Calculated properties

compound & space group & case & theory & remark & result & observed \\
\hline
InAl3P4 & P-43m & - & r²SCAN & - & density ρ 3.05 g/cm3; E$_{hull}$ (compound itself excluded from the hull) 12 meV/atom; cohesion energy 3.98 eV atom⁻¹ & - \\
η-Fe$_3$W$_3$C & - & (111) surface plane & RPBE & on the WFe side of (111) & dissociative adsorption barrier of gas-phase CO (RPBE) 0.00 eV & - \\
CaCd2Te3 & Cc & - & HSE & - & calculated E$_g$ 2.30 eV & - \\
triclinic Ti$_3$Sc$_4$O$_{12}$ & P$\bar{1}$ & - & HSEsol & - & average volume per atom 10.4 Å³/atom & - \\
Cs2MnCl4 & I4/mmm & - & r2SCAN+U+rVV10 & - & magnetization M 0.00 μB per atom & - \\
Gd7TmV8F48 & Fm-3m & - & r2SCAN+U & 4f moments left out; the magnetic order is undecided & magnetization M 0.52 μB per atom & - \\
tetragonal Pd$_4$Se & P$\bar{4}$2$_1$c & - & r²SCAN & - & modulus of rigidity (G) 39 GPa; Young's modulus 108 GPa & - \\
hexagonal FeSc$_6$Te$_2$ & P$\bar{6}$2m & - & r²SCAN & - & E$_f$ -0.65 eV atom⁻¹ & - \\
Ca8CoMn8Si7O32 & Cm & - & r2SCAN+U & - & density ρ 3.55 g/cm3; E$_{hull}$ (compound itself excluded from the hull) 27 meV/atom & - \\
cubic Nb$_4$Ba$_3$O$_{12}$ & Im$\bar{3}$m & - & HSE & - & highest magnetic moment on any atom 0.08 Bohr magnetons; magnetization 0.03 T & - \\
orthorhombic Zn$_3$CuCa & Cmcm & (110) surface plane & r2SCAN+rVV10 & - & work function φ 3.82 eV & - \\
tetragonal WFe$_2$O$_6$ & P4$_2$/mnm & ion: H, by: interstitial, directions: 3 & a search for hops corrected in HSE06 (with a learned potential, which alone relaxed some or all structures) & - & 3D migration barrier of interstitial H (HSE06) 1.089 eV & - \\
orthorhombic Nb$_2$TaO$_7$F & Cmmm & - & HSE & - & average volume per atom 12.0 Å³/atom & - \\
monoclinic CoNdC$_2$ & Cc & - & r²SCAN & 4f moments left out; the magnetic order is undecided & highest magnetic moment on any atom 0.24 Bohr magnetons; magnetization 0.00 T; abs(P(E$_F$)) 0.00 %; energy gain of the FM state over the most stable alternative spin configuration -2 meV per magnetic atom & - \\
cubic SnBi$_{12}$O$_{20}$ & I23 & - & HSE & - & electron complexity factor (HSE06) 2.3; minimum eigenvalue of the electron effective mass tensor at the HSE06 level 0.99 m_e; effective mass m* of electrons along the axis of largest mass from the HSE06 hybrid functional 0.99 m_e; minimum same-k energy spacing from the lowest conduction band to the next near the conduction band minimum in HSE06 0.00 eV; assured electron complexity factor (HSE06) 2.3; assured HSE06 electron DOS effective mass 1.72 m_e & - \\
tetragonal Al$_4$Fe$_3$Mn$_2$ & I4/mmm & - & r²SCAN & - & specific surface energy of the easiest face in its most favourable termination 2.11 J m-2; electron work function for the energetically most favorable surface orientation and termination 4.52 eV & - \\
monoclinic HgCu$_2$SiTe$_2$Se$_2$ & C2 & (20$\bar{1}$) surface plane & r2SCAN+rVV10 & - & γ$_{surf}$ 0.50 J m-2 & - \\
cubic Rh$_{12}$Ce$_4$Si & Im$\bar{3}$m & (321) surface plane & r²SCAN & - & γ$_{surf}$ 1.84 J m-2 & - \\
hexagonal CoMoP$_2$ & P6$_3$/mmc & (11$\bar{2}$8) surface plane, without spin polarization & GGA-PBEsol & - & γ$_{surf}$ 2.12 J m-2 & - \\
MnIn8(PF6)7F6 & P1 & (011) surface & r²SCAN & perhaps lowered by a distortion & γ$_{surf}$ 0.21 J m-2 & - \\
monoclinic Ir$_8$SiAs$_{23}$ & Pm & (100) surface plane & r²SCAN & - & γ$_{surf}$ 1.23 J m-2 & - \\
monoclinic Mn$_3$Ca$_2$O$_8$ & C2/m & - & r²SCAN & - & highest magnetic moment on any atom 2.51 Bohr magnetons; magnetization 0.00 T; energy gain of the FM state over the most stable alternative spin configuration -11 meV per magnetic atom & ordered moment = 2.5 μB (for Mn, 4 K, neutron powder diffraction) \\
monoclinic OsSbSe & P2$_1$/c & - & HSE06 with spin-orbit coupling where it matters, averaged at 300 K, over all directions & - & direction-averaged hole mass from HSE06 1.13 m_e & - \\
rhombohedral AgCrSe$_2$ (silver chromium diselenide) & R3m & - & r2SCAN+rVV10 & - & bulk modulus B$_0$ 75 GPa & bulk modulus = 57.8 GPa (roughly, at room temperature, from ultrasonic speeds of sound) \\